B2 IrAl (#221) by SevenNet-0 (machine-learned potential) → volume 13.8 Å³ per atom
copper cadmium tin oxide Cu2CdSnO4 (#12) by MACE-MPA-0 (machine-learned potential) → volume 14.7 Å³ per atom
molybdenum sulfide selenide (#164) by rev-vdW-DF2 → volume 19.1 Å³ per atom
InH2F (P4/mmm) by PET-MAD-S 1.6 (machine-learned potential) → volume 15.0 Å³ per atom
CrSi2 (Fm-3m) by MACE-MPA-0 (machine-learned potential) → volume 13.7 Å³ per atom [experiment: CrSi2 (P6422): volume = 12.02 Å³/atom (diffraction)]
Al3PAsSb (#8) by DFT-PBE → volume 24.8 Å³ per atom
gallium lutetium aluminum oxide Ga2LuAlO6 (#146), +1% [0001] uniaxial strain by SevenNet-l3i5 (machine-learned potential) → volume 10.5 Å³ per atom
TiVSi2 (R-3m) by DFT-PBE → volume 15.6 Å³ per atom